r2SCAN+D3(BJ) run on Ba5Nb4O15 in P-3m1 finished: calculated minimum direct band gap = 3.244 eV [expt.: smallest direct gap 3.9 eV (powder, diffuse reflectance)]